Computed values

ferroelectric LiTaO3 [R3c] was studied in DFT (PBE), where its volume equals 11 Å³ per atom. Experimentally, it has a volume of 10.57 Å³/atom (293 K, diffraction).
R8 germanium (-1.5% biaxial strain in the (11-20) plane) was studied in GFN1-xTB (tight binding), where its volume equals 22 Å³ per atom. Measurements on unstrained Ge (Fd-3m) find a volume of 22.63 Å³/atom (298 K, diffraction).
Within DFT (PBE), B2 LuAu (-3% biaxial strain in the (111) plane) is found to have a volume of 22 Å³ per atom. As measured, unstrained LuAu (Pm-3m) has a volume of 21.35 Å³/atom (diffraction).
Li8TiO6 [P63cm] was studied in MACE-MPA-0+D3(BJ) (machine-learned potential), where its volume equals 9 Å³ per atom.
Within MACE-MPA-0 (machine-learned potential), OsSi (osmium monosilicide) [Pm-3m] is found to have a volume of 13 Å³ per atom. As measured, OsSi (P213) has a volume of 13.22 Å³/atom (diffraction).
Within PET-MAD-S 1.6 (machine-learned potential), ScTaP2 [P3m1] is found to have a volume of 17 Å³ per atom.
Within GFN1-xTB (tight binding), Ga3AlN4 [Pm] (-0.75% biaxial strain in the (001) plane) is found to have a volume of 13 Å³ per atom.
ordered Mg0.5Zn0.5I2 [P2/m] was studied in PBEsol+D3, where its volume equals 32 Å³ per atom.
ZrTaC2 [R-3m] was studied in MACE-MPA-0 (machine-learned potential), where its volume equals 12 Å³ per atom.
Within PBE+D3(BJ), pyrite iridium ditelluride is found to have a volume of 23 Å³ per atom. Experiment gives IrTe2 (C2) a volume of 23.77 Å³/atom (100 K, diffraction).
ordered BaI0.25Cl1.75 [Pm] was studied in r2SCAN+SOC, where its volume equals 31 Å³ per atom.
PdCu7In4 [P-3m1] was studied in AM05, where its volume equals 15 Å³ per atom.
BC2N [Pmm2] was studied in DFT (PBE), where its volume equals 6 Å³ per atom.
tetragonal bismuth oxychloride [P4/nmm] (+1.5% uniaxial strain along [110]) was studied in MACE-MPA-0+D3(BJ) (machine-learned potential), where its volume equals 19 Å³ per atom. In experiments on unstrained BiOCl (P4/nmm), the volume is 18.49 Å³/atom (293 K, diffraction).
Within r2SCAN+D3(BJ), GaAl2B3N6 [P-6m2] is found to have a volume of 12 Å³ per atom.
TiMo [Cmmm] (+2% uniaxial strain along [001]) was studied in MACE-MPA-0 (machine-learned potential), where its volume equals 16 Å³ per atom.
forsterite (magnesium orthosilicate) (at 1.5 GPa) was studied in PET-OMat-S (machine-learned potential), where its volume equals 11 Å³ per atom. In experiments on Mg2SiO4 (Pnma) at ambient pressure, the volume is 10.37 Å³/atom (diffraction).
MnVCS [P3m1] (+1.2% biaxial strain in the (0001) plane) was studied in DFT (PBEsol), where its volume equals 11 Å³ per atom.
Co4TiAl3 [Im-3m] was studied in PET-OMat-S (machine-learned potential), where its volume equals 12 Å³ per atom.
Within DFT (PBE), HfWO5 [Pmn2_1] is found to have a volume of 15 Å³ per atom.
Within DFT (r2SCAN), ordered Hf0.5Ti0.5N [P-6m2] is found to have a volume of 11 Å³ per atom.
Within DFT (PBE), CdMgW2O8 [P2] is found to have a volume of 12 Å³ per atom.
Within PBE+U, EuPdGe2 [Immm] is found to have a volume of 21 Å³ per atom.
Within rigid-ion Morse (force field), MgMnO2 [R-3m] (remark: not the ground state) is found to have a volume of 10 Å³ per atom.